NbMnCoTl (F-43m) by r2SCAN meta-GGA (remark: not the ground state) → density of states at the Fermi level 0.925 states/eV per atom, mean Fermi velocity 2.147 10⁵ m/s, spin polarisation near the Fermi level -67.93 %, largest spin moment on one atom 3.339 μB
titanium disulphide (TiS2) (P-3m1) by PBE+D3(BJ) → volume 17.9 Å³/atom [expt.: volume 18.96 Å³/atom (diffraction)]
ordered MnHg0.5Cd0.5 (Fm-3m), +2.4% strain along the [111] axis, no transverse cell relaxation by DFT (PBE) (remark: doubtful) → energy relative to the unstrained cell 4.494 meV/atom
Cd3S2Te (P3m1) by r2SCAN meta-GGA → shear modulus (Hill average) 15.85 GPa, Young's modulus (Hill average) 43.16 GPa, elastic constant C11 78.75 GPa, elastic constant C12 40.30 GPa, elastic constant C13 36.24 GPa
Fe3TlSe3 (P63/m), opposite spins on successive (0001) layers by DFT (PBE) → density 6.851 g/cm³, mean distance to the nearest neighbour 2.570 Å
ε-elemental iron, +3% uniaxial deformation along [11-20] by PW91 (remark: doubtful) → density of states within about 0.2 eV of the Fermi level 1.309 states/eV per atom, mean Fermi velocity 3.462 10⁵ m/s, energy relative to the unstrained cell 12.24 meV/atom, uniaxial stress, positive in tension 11.87 GPa
InAgO (Cmme) by DFT (PBE) → density of states within about 0.4 eV of the Fermi level 0.134 states/eV per atom
Co3Pd3In2Bi2 (Pmm2) by DFT (PBEsol) → density of states within about 0.2 eV of the Fermi level 0.752 states/eV per atom, spin polarisation near the Fermi level -26.94 %, largest spin moment on one atom 1.325 μB
silver chromium diselenide (AgCrSe2) (R3m), opposite spins on successive (0001) layers by HSE03 → computed band gap 1.14 eV [expt.: AgCrSe2 (ordered layered phase, R3m): band gap 0.5 eV (single crystal, optical conductivity from reflectivity)]
SrPbTi2O6 (Pmm2), pressure: 16 GPa by HSE06 hybrid DFT → computed smallest direct gap 3.421 eV
BiCuSeO (P4/nmm) by PET-OMat-S (machine-learned potential) (remark: without LO-TO splitting) → highest zone-center phonon 410 cm-1
Na3ScF2Br4 (I4/mmm) by WC (remark: doubtful: it includes the strain energy of another functional's geometry) → formation energy -2.15 eV/atom
HfTi2Si2 (I4/mmm), +1.2% biaxial strain in the (110) plane by PET-OMat-S (machine-learned potential) → volume 16.8 Å³/atom
InScO3 (P63/mmc) by MACE-MPA-0 (machine-learned potential) (remark: without LO-TO splitting) → highest zone-center phonon 567 cm-1
dibismuth tritelluride (Bi2Te3), atomically thin sheet by BLYP → electron affinity 4.48 eV
sodium chromium oxide (NaCrO2) (C2/m), +3% uniaxial deformation along [001] by DFT (PBEsol) → lattice constant a 5.012 Å, lattice constant b 2.975 Å, lattice constant c 5.761 Å, density 4.375 g/cm³, mean distance to the nearest neighbour 2.090 Å, shortest distance from Cr to its first shell of neighbours 2.003 Å
YSc2In3N6 (Cm), -1.2% biaxial strain parallel to (001) by DFT (PBE) (remark: doubtful) → electron effective mass 0.21 m_e
EuAuHg2In3 (Pmmn) by PBE+U → lattice constant a 4.857 Å, lattice constant b 7.723 Å, lattice constant c 9.711 Å
AuInH4 (Cmmm), pressure: 4.5 GPa by r2SCAN meta-GGA → density of states within about 0.2 eV of the Fermi level 0.109 states/eV per atom
ordered Nb0.5Ta0.5C (P4/mmm), cell parameters taken from ZrTaC2 by DFT-LDA → density of states within about 0.2 eV of the Fermi level 0.369 states/eV per atom, mean Fermi velocity 8.018 10⁵ m/s
ordered WS0.75Se1.25 (Cm), (100) biaxial strain, ε_∥ = +1.5%, ε_⊥ = 0 by DFT-LDA → computed smallest direct gap 1.411 eV
L12 TiPd3 (Pm-3m) by DFT (PBEsol) → formation energy -0.67 eV/atom [expt.: TiPd3 (P63/mmc): formation enthalpy -260 kJ/mol]
YScInN3 (C2/m), +0.75% shear strain between [010] and [001] by DFT (PBEsol) → energy relative to the unstrained cell 0.282 meV/atom, shear stress 0.950 GPa
Ba2ZrSnO6 (P4/mmm) by MACE-MPA-0 (machine-learned potential) → shear modulus (Hill average) 82.25 GPa, Young's modulus (Hill average) 206.5 GPa, elastic constant C11 259.4 GPa, elastic constant C12 78.09 GPa, elastic constant C13 80.83 GPa, elastic constant C33 267.4 GPa
CoNi2Ge6 (P-3m1) by SevenNet-0 (machine-learned potential) → lowest optical phonon at the zone centre (negative if imaginary) 51.58 cm⁻¹
Ba2TiTaO6 (P4/mmm) by DFT (PBEsol) → formation energy -3.14 eV/atom
Ga2BN2Sb (P3m1) by DFT-LDA → volume 13.5 Å³/atom
stannous iodide (SnI2) (C2/m), cell parameters taken from CoI2 by rVV10 (remark: doubtful) → density of states within about 0.4 eV of the Fermi level 0.042 states/eV per atom
Zn2HfSnO6 (R3), -1.6% biaxial strain in the (10-10) plane by MACE-MPA-0 (machine-learned potential) → volume 11.7 Å³/atom
LiAu3 (Pm-3m) by rSCAN (remark: doubtful: it includes the strain energy of another functional's geometry) → formation energy -0.33 eV/atom
ordered ScTe0.5Se0.5 (P3m1), -1.6% biaxial strain parallel to (0001) by vdW-DF2 → computed band gap 0.00 eV
In4Al3P3As4 (R3m), (0001) biaxial strain, ε_∥ = +1%, ε_⊥ = 0 by DFT (PBEsol) → electron effective mass 0.05 m_e